{"formula": "BiLi5O5", "sg": "C2/m, No. 12", "xc": "HSE06+BSE", "E_b (lowest direct exciton) [eV]": 1.041, "spectral position of the lowest-energy bright exciton [eV]": 2.902}
{"formula": "COSe", "sg": "R3m", "case": "+4.5% biaxial strain in the (10-10) plane", "xc": "HSE06+BSE", "E_b (lowest direct exciton) [eV]": 3.844, "spectral position of the lowest-energy bright exciton [eV]": 3.888}
{"formula": "YMg2SbO6", "sg": "R3, No. 146", "case": "[0001]–[1-100] shear strain: +2.4%", "xc": "HSE06+BSE", "E_b (lowest direct exciton) [eV]": 0.736, "spectral position of the lowest-energy bright exciton [eV]": 4.986, "index of refraction at 589 nm (excitons included)": 1.962}
{"formula": "SnH3Br", "sg": "Cmc21", "xc": "HSE06+BSE", "E_b (lowest direct exciton) [eV]": 1.158, "spectral position of the lowest-energy bright exciton [eV]": 4.074, "index of refraction at 589 nm (excitons included)": 2.011}
{"formula": "Cd2Nb2O7", "sg": "C2/m", "xc": "HSE06+BSE", "E_b (lowest direct exciton) [eV]": 0.917, "spectral position of the lowest-energy bright exciton [eV]": 3.984, "index of refraction at 589 nm (excitons included)": 2.079}
{"formula": "SnLa2SrO6", "sg": "R3, No. 146", "xc": "G0W0+BSE", "remark": "doubtful", "E_b (lowest direct exciton) [eV]": 0.552, "spectral position of the lowest-energy bright exciton [eV]": 5.156, "index of refraction at 589 nm (excitons included)": 2.033}
{"formula": "SrSnZr2O6", "sg": "R3", "case": "at 4 GPa", "xc": "HSE06+BSE", "E_b (lowest direct exciton) [eV]": 0.453, "spectral position of the lowest-energy bright exciton [eV]": 3.611, "index of refraction at 589 nm (excitons included)": 2.359}
{"formula": "BiYC3N6", "sg": "Cm, No. 8", "xc": "HSE06+BSE", "E_b (lowest direct exciton) [eV]": 0.558, "spectral position of the lowest-energy bright exciton [eV]": 2.652, "power reflection coefficient at 589 nm [%]": 21.59, "index of refraction at 589 nm": 2.736}
{"formula": "monoclinic benzene (C6H6)", "case": "+3% equibiaxial strain in (001)", "xc": "HSE06+BSE", "E_b (lowest direct exciton) [eV]": 2.230, "index of refraction at 589 nm (excitons included)": 1.866}
{"formula": "magnesium ditantalate", "sg": "C2/m, No. 12", "case": "fixed MgV2O6 cell", "xc": "HSE06+BSE", "E_b (lowest direct exciton) [eV]": 1.811, "spectral position of the lowest-energy bright exciton [eV]": 4.265, "power reflection coefficient at 589 nm [%]": 10.37, "index of refraction at 589 nm": 1.950, "measured": "unstrained MgTa2O6 (P42/mnm): refractive index 2.18 (along c, direct focusing in a polarizing microscope)"}
{"formula": "CdRb2CsF5", "sg": "Immm, No. 71", "case": "-1.5% equibiaxial strain in (100)", "xc": "HSE06+BSE", "E_b (lowest direct exciton) [eV]": 1.289, "index of refraction at 589 nm (excitons included)": 1.554}
{"formula": "C3H6N8", "sg": "P-1, No. 2", "case": "+2% equibiaxial strain in (001)", "xc": "HSE06+BSE", "E_b (lowest direct exciton) [eV]": 1.210, "spectral position of the lowest-energy bright exciton [eV]": 4.165, "index of refraction at 589 nm (excitons included)": 1.902}
{"formula": "thiocarbamide", "sg": "P21/c, No. 14", "case": "pressurized to 4 GPa", "xc": "HSE06+BSE", "E_b (lowest direct exciton) [eV]": 1.791, "index of refraction at 589 nm (excitons included)": 1.907, "measured": "CH4N2S (P21/c) at ambient pressure: refractive index 1.685 (at 589 nm, middle principal value, 298 K)"}
{"formula": "SrCaO2", "sg": "P-3m1", "xc": "HSE06+BSE", "E_b (lowest direct exciton) [eV]": 0.628, "index of refraction at 589 nm (excitons included)": 2.021}
{"formula": "krypton", "sg": "P63/mmc, No. 194", "case": "pressurized to 4 GPa", "xc": "HSE06+BSE", "E_b (lowest direct exciton) [eV]": 0.962, "spectral position of the lowest-energy bright exciton [eV]": 8.055, "index of refraction at 589 nm (excitons included)": 1.679, "measured": "Kr (fcc, Fm-3m) at ambient pressure: exciton binding energy 1.53 eV (Wannier series Rydberg, fitted for n >= 2); Kr (solid, Fm-3m) at ambient pressure: refractive index 1.367 (at 589 nm, 67 K)"}
{"formula": "post-aragonite calcium carbonate", "case": "pressurized to 2 GPa", "xc": "HSE06+BSE", "E_b (lowest direct exciton) [eV]": 1.774, "spectral position of the lowest-energy bright exciton [eV]": 5.762, "index of refraction at 589 nm (excitons included)": 1.845, "measured": "CaCO3 (calcite) at ambient pressure: refractive index 1.658 (at 589 nm, one index of a birefringent crystal)"}
{"formula": "tetrafluorogermane", "sg": "C2/c, No. 15", "case": "+1% equibiaxial strain in (010)", "xc": "HSE06+BSE", "E_b (lowest direct exciton) [eV]": 3.819, "spectral position of the lowest-energy bright exciton [eV]": 5.264, "index of refraction at 589 nm (excitons included)": 1.436}
{"formula": "dolomite (MgCaC2O6)", "xc": "G0W0+BSE", "E_b (lowest direct exciton) [eV]": 3.364, "spectral position of the lowest-energy bright exciton [eV]": 6.908, "index of refraction at 589 nm (excitons included)": 1.676, "measured": "refractive index 1.64 (dolomite, orientation-averaged, visible, relative to air)"}
{"formula": "Sc2Si4O11", "sg": "P-1, No. 2", "case": "uniaxial strain ε = +1.6% along [100]", "xc": "G0W0+BSE", "E_b (lowest direct exciton) [eV]": 1.748, "spectral position of the lowest-energy bright exciton [eV]": 6.347, "index of refraction at 589 nm (excitons included)": 1.620}
{"formula": "CsICl6", "sg": "R-3, No. 148", "xc": "HSE06+BSE", "E_b (lowest direct exciton) [eV]": 1.570, "spectral position of the lowest-energy bright exciton [eV]": 2.237, "energy at which optical absorption first reaches 10 per micrometre [eV]": 2.147}
{"formula": "C2H8N2", "sg": "P21/c, No. 14", "case": "pressurized to 2 GPa", "xc": "HSE06+BSE", "E_b (lowest direct exciton) [eV]": 0.797, "spectral position of the lowest-energy bright exciton [eV]": 5.246, "index of refraction at 589 nm (excitons included)": 1.719}
{"formula": "selenious anhydride", "sg": "Pmc21, No. 26", "case": "+1.5% equibiaxial strain in (100)", "xc": "HSE06+BSE", "E_b (lowest direct exciton) [eV]": 1.366, "spectral position of the lowest-energy bright exciton [eV]": 4.179, "energy at which optical absorption first reaches 10 per micrometre [eV]": 4.009, "power reflection coefficient at 589 nm [%]": 12.64, "index of refraction at 589 nm": 2.104, "measured": "unstrained SeO2 (P42/mbc): refractive index 1.76 (at 589 nm)"}
{"formula": "AgLi2F3", "sg": "P-3m1, No. 164", "case": "pressurized to 3 GPa", "xc": "HSE06+BSE", "E_b (lowest direct exciton) [eV]": 1.770, "spectral position of the lowest-energy bright exciton [eV]": 3.426}
{"formula": "TlNaCsPO4", "sg": "I-4, No. 82", "xc": "HSE06+BSE", "E_b (lowest direct exciton) [eV]": 1.093, "spectral position of the lowest-energy bright exciton [eV]": 3.773, "index of refraction at 589 nm (excitons included)": 1.953}